Calculated properties

crystal & space group & case & method & remark & result & measured \\
\hline
monoclinic HfO$_{2}$ & P2$_{1}$/c & -0.75% biaxial strain in the (001) plane & DFT (PBEsol) & - & m$_{e}$* 1.23 mₑ & - \\
thortveitite-type Cd$_{2}$As$_{2}$O$_{7}$ & C2/m & - & DFT (PBEsol) & - & cell volume per atom 13.9 Å^3/atom & volume = 13.55 Å³/atom (293 K, diffraction) \\
orthorhombic Al2 Co1 & Fddd & - & PET-OMat-S (machine-learned potential) & without LO-TO splitting & highest phonon wavenumber at q = 0 (without LO–TO splitting) 400 cm^-1 & - \\
wurtzite ZnSe & P63mc & - & Stillinger-Weber (force field) & - & cell volume per atom 22.8 Å^3/atom & volume = 22.39 Å³/atom (diffraction) \\
rhombohedral Al2 Li3 & R-3m & +3.6% biaxial strain in the (11-20) plane, other dimensions held & DFT (PBE) & - & calculated energy gap 0.00 eV & - \\
ZrSe2 & P-3m1 & - & PBE+D3(BJ) & without LO-TO splitting & highest phonon wavenumber at q = 0 (without LO–TO splitting) 250 cm^-1 & - \\
tetragonal C3 Sn1 & P-4m2 & - & PET-OMAD-S (machine-learned potential) & - & elastic stiffness constant C$_{44}$ 154.1 GPa; ν (Hill average) 0.251; Vickers hardness (empirical model) 18.03 GPa; polycrystalline longitudinal sound velocity 7.539 km s⁻¹; transverse wave speed c$_{T}$ in a polycrystalline solid 4.345 km s⁻¹; Debye temperature from elastic constants 663.3 K & - \\
hexagonal H1 I1 V1 & P6$_{3}$/mmc & - & DFT-LDA & doubtful: it includes the strain energy of another functional's geometry & E$_{f}$ 0.16 eV per atom & - \\